Mg4SnSiO8 (P3m1), -1% uniaxial strain along [1-100]
functional: PBEsol
volume: 11.3 Å³/atom

Ge2Ni3Ti (No. 194)
functional: PET-OMat-S (machine-learned potential)
volume: 12.9 Å³/atom

Bi2Se2Te (No. 160), +2% isotropic strain within the (0001) plane
functional: rev-vdW-DF2
volume: 31.3 Å³/atom
measured: unstrained Bi2Se2Te (R-3m): volume = 29.43 Å³/atom (diffraction)

CdCeOP (No. 166)
functional: PBEsol
volume: 18.8 Å³/atom

Al2Co3Cu (No. 156), under 4.5 GPa pressure
functional: EAM (force field)
remark: doubtful: it relaxed to a cell whose proportions differ from the given one's by over 8%
volume: 12.3 Å³/atom

cobalt sesquiselenide (No. 11), ε_[001] = +0.5%, uniaxial
functional: PET-OMat-S (machine-learned potential)
volume: 17.4 Å³/atom

antiperovskite Ba3OSn, +2.4% isotropic strain within the (110) plane
functional: MACE-MPA-0 (machine-learned potential)
volume: 34.3 Å³/atom
measured: unstrained Ba3OSn (Pm-3m): volume = 32.34 Å³/atom (diffraction)

ordered Sr0.5Ca0.5PdAl2Si (No. 5), +2.4% isotropic strain within the (100) plane
functional: r2SCAN
volume: 19.6 Å³/atom

GaHf4N2Zn (No. 187)
functional: r2SCAN
volume: 15.3 Å³/atom

Co2N3Ta (No. 12)
functional: PBEsol
volume: 8.7 Å³/atom

ordered RbAlSe1.5S0.5 (No. 1), under 2 GPa pressure
functional: r2SCAN
volume: 28.2 Å³/atom

Ag2Au9Ni (No. 12)
functional: PBEsol
volume: 16.4 Å³/atom

CdIr7 (No. 225)
functional: rMS-RPBEl
volume: 14.5 Å³/atom

GeHfPt (No. 62)
functional: PET-MAD-S 1.6 (machine-learned potential)
volume: 16.8 Å³/atom

Na2Se2Sr (No. 164), -1% isotropic strain within the (11-20) plane
functional: r2SCAN
volume: 27.3 Å³/atom

AuCaGeZn2 (No. 107)
functional: TM
volume: 18.7 Å³/atom

dizirconium silicide (No. 140), ε_[001] = -0.75%, uniaxial
functional: rMS-RPBEl
volume: 19.4 Å³/atom
measured: unstrained Zr2Si (I4/mcm): volume = 19.39 Å³/atom (diffraction)

BaAgIn6 (P4/mmm)
functional: PBEsol
volume: 26.9 Å³/atom

S6SnWZr (No. 8)
functional: rev-vdW-DF2
volume: 21.3 Å³/atom

NO2SrTa (No. 46), -1.5% isotropic strain within the (001) plane
functional: HSE06
volume: 12.8 Å³/atom

Al4C5Ta (No. 87)
functional: r2SCAN
volume: 10.0 Å³/atom

TaW7 (Cmmm)
functional: rev-vdW-DF2
volume: 16.1 Å³/atom

FeGaMnNb (No. 215)
functional: MACE-MPA-0 (machine-learned potential)
volume: 13.7 Å³/atom

Ag5Au3 (No. 38)
functional: PBEsol
volume: 16.7 Å³/atom